Computed values

Within DFT-r2SCAN, cubic perovskite SrNbO3 (Pm-3m) (remark: doubtful) is found to have a D(E) averaged from about 0.2 eV below to about 0.2 eV above EF of 0.232 states/eV per atom.

LaOs3Sn2 intermetallic (P6/mmm) was studied in PBE+rVV10L, where its D(E) averaged from about 0.2 eV below to about 0.2 eV above EF equals 1.180 states/eV per atom.

In2NSb (P3m1) was studied in DFT-PBE (remark: doubtful), where its D(E) averaged from about 0.2 eV below to about 0.2 eV above EF equals 0.250 states/eV per atom and its Fermi-surface average of vF equals 8.139 10⁵ m/s.

hexagonal close-packed tin was studied in DFT-PBEsol, where its D(E) averaged from about 0.2 eV below to about 0.2 eV above EF equals 0.501 states/eV per atom, its Fermi-surface average of vF equals 13.02 10⁵ m/s and its energy per atom referenced to the I4/mmm structure equals -1.99 meV/atom.

Bi-IV (Cmce) (-1.6% biaxial strain in the (001) plane) was studied in DFT-PBE, where its D(E) averaged from about 0.2 eV below to about 0.2 eV above EF equals 0.568 states/eV per atom.

Within DFT-PBE, tantalum carbide (P-6m2) (lattice parameters set to TaN values) is found to have a D(E) averaged from about 0.2 eV below to about 0.2 eV above EF of 0.719 states/eV per atom and a Fermi-surface average of vF of 4.150 10⁵ m/s.

Within rSCAN, SnMoSSe3 (P3m1) is found to have a D(E) averaged from about 0.2 eV below to about 0.2 eV above EF of 0.129 states/eV per atom.

rhombohedral Sb (R-3m) (at 3 GPa) was studied in PBE+D3(BJ) (remark: doubtful), where its D(E) averaged from about 0.2 eV below to about 0.2 eV above EF equals 0.126 states/eV per atom.

Measurements on Co0.75Mn0.25 (alloy, Fm-3m) find an ordered moment of 0.6 μB (for Co, average moment). Within DFT (LDA), MnCo3 (P-6m2) is found to have a D(E) averaged from about 0.2 eV below to about 0.2 eV above EF of 1.384 states/eV per atom, a Fermi-surface average of vF of 2.680 10⁵ m/s, a near-EF spin polarization of 8.21 % and a maximum site-projected spin moment of 1.108 μB.

Within DFT-r2SCAN, ZrAg intermetallic (P4/mmm) is found to have a D(E) averaged from about 0.2 eV below to about 0.2 eV above EF of 0.974 states/eV per atom, a Fermi-surface average of vF of 5.286 10⁵ m/s, a VRH shear modulus G of 26.44 GPa, a Hill-averaged Young's modulus of 73.30 GPa, an energy per atom referenced to the P4/nmm structure of 131.2 meV/atom and a Poisson's ratio from the Hill-averaged bulk and shear moduli of 0.386.

In the lab, CoPt (P4/mmm) shows an ordered moment of 1.7 μB (for Co, on a powder). Within DFT-PBE, L10 CoPt (P4/mmm) is found to have a D(E) averaged from about 0.2 eV below to about 0.2 eV above EF of 1.069 states/eV per atom, a Fermi-surface average of vF of 3.932 10⁵ m/s, a near-EF spin polarization of -62.41 % and a maximum site-projected spin moment of 1.846 μB.

SnReS2Se2 (P3m1) was studied in MS2, where its D(E) averaged from about 0.2 eV below to about 0.2 eV above EF equals 0.384 states/eV per atom, its near-EF spin polarization equals 66.16 % and its maximum site-projected spin moment equals 0.859 μB.